PET-OMat-S (machine-learned potential) predicts that NaSb in P2<sub>1</sub>/c (uniaxial strain ∥ [100]: +3%) has an energy difference ΔE with respect to the unstrained lattice of 1.077 meV/atom and a stress along the uniaxial loading direction (positive for tension) of 0.382 GPa.
PBEsol gives Ni<sub>4</sub>Dy<sub>3</sub>YSb<sub>4</sub> in P-43m (pressure: 12 GPa) a DOS within ~0.4 eV of E<sub>F</sub> of 1.490 states/eV per atom, a spin polarisation of the electronic states near the Fermi level of -93.43 % and a maximum site-projected spin moment of 4.821 μ_B.
LDA gives NbW2Mo3 in C2/m an atomic volume of 15.5 Å^3/atom.
PET-MAD-S 1.6 (machine-learned potential) predicts that Pb<sub>2</sub>CaSb<sub>2</sub> in P-3m1 has a formation energy from the elements of -0.38 eV atom⁻¹.
PET-OMAD-S+D3(BJ) (machine-learned potential) gives Ga<sub>6</sub>PAs<sub>5</sub> in P3m1 (+2.4% isotropic strain within the (10-10) plane) an energy difference ΔE with respect to the unstrained lattice of 10.86 meV/atom and an avg. in-plane stress (+ = tension) of 3.274 GPa.
MACE-MPA-0 (machine-learned potential) gives VCr2AlO6 in R3 (remark: not the ground state) an atomic volume of 10.0 Å^3/atom.
HSE06 gives Sc<sub>2</sub>YLaO<sub>6</sub> in R32 a calculated band-gap energy of 5.64 eV.
PET-OMat-S (machine-learned potential) predicts that GaAg<sub>2</sub>Tb in Fm-3m (uniaxial strain ∥ [001]: -1.6%) has an energy difference ΔE with respect to the unstrained lattice of 0.236 meV/atom and a stress along the uniaxial loading direction (positive for tension) of -0.242 GPa.
r2SCAN gives TlCr<sub>2</sub>Mo<sub>4</sub>O<sub>17</sub> in P-3m1 a total magnetic moment per atom of 0.12 μ_B/atom.
RPBE gives Co in Fm-3m a DOS within ~0.2 eV of E<sub>F</sub> of 1.190 states/eV per atom, an average band velocity magnitude at E<sub>F</sub> of 3.701 10⁵ m/s, a spin polarisation of the electronic states near the Fermi level of -74.53 %, a Hill-averaged shear modulus G<sub>H</sub> of 93.28 GPa, a Hill-averaged Young's modulus of 240.7 GPa and a single-crystal elastic constant C11 of 265.2 GPa. Measurements on it find a Young's modulus of 199.7 GPa (β (fcc), 298 K) and a C11 of 225 GPa (298 K). Measurements on Co (P63/mmc) find a shear modulus of 77.47 GPa (averaged experimental value referred to 0 K).
MACE-MPA-0 (machine-learned potential) predicts that ZnPbSSe in P4/mmm (remark: without LO-TO splitting) has a highest Γ-point phonon frequency of 164 cm-1.
r2SCAN predicts that Fe7W in Im-3m has a DOS within ~0.2 eV of E<sub>F</sub> of 0.491 states/eV per atom, a spin polarisation of the electronic states near the Fermi level of 16.74 % and a maximum site-projected spin moment of 2.629 μ_B.
HSE06@PBE predicts that ordered Ga<sub>0.5</sub>Al<sub>0.5</sub>As in Cm (uniaxial strain ∥ [100]: +1.6%) has a calculated band-gap energy of 1.76 eV.
PBE predicts that ZrHfGeSiO<sub>8</sub> in I-4 has a formation energy from the elements of -2.83 eV atom⁻¹.
PBEsol gives GaInO<sub>3</sub> in R3m a formation energy from the elements of -1.82 eV atom⁻¹.
SevenNet-l3i5 (machine-learned potential) predicts that ordered In<sub>0.5</sub>Al<sub>0.5</sub>Sb in Pmn2<sub>1</sub> has an atomic volume of 33.1 Å^3/atom.
HSE06@PBE predicts that Ba2SiN2Cl2 in C2/m (at 2 GPa) has a calculated band-gap energy of 3.93 eV.
HSE06 gives NbCl5 in I4/m a calculated band-gap energy of 2.74 eV. In experiments on NbCl5 (C2/m), the band gap is 2.7 eV.
PBEsol+U gives a sheet of CuF2 (+1.2% biaxial strain in its plane) a calculated band-gap energy of 2.85 eV.
r2SCAN+D4 gives ordered GaP<sub>0.5</sub>As<sub>0.5</sub> in R3m (in the unit cell of In<sub>2</sub>PAs) a frequency of the lowest Γ-point optical mode (negative values denote imaginary frequencies) of 79.16 cm-1.
MACE-MPA-0 (machine-learned potential) gives InB<sub>2</sub>AlN<sub>4</sub> in P3m1 (remark: without LO-TO splitting) a highest Γ-point phonon frequency of 1091 cm-1.
vdW-DF predicts that BaSrZr2O6 in Fm-3m (at 8 GPa) has a directionally averaged hole effective mass (harmonic mean) of 1.212 m0.
AM05 predicts that TiHf<sub>2</sub>SiO<sub>8</sub> in I-4m2 has a calculated smallest direct gap of 3.763 eV.
r2SCAN predicts that rutile SnO<sub>2</sub> has an electron band mass of 0.22 m0. In the lab, it shows an electron mass of 0.3 m_e (density-of-states).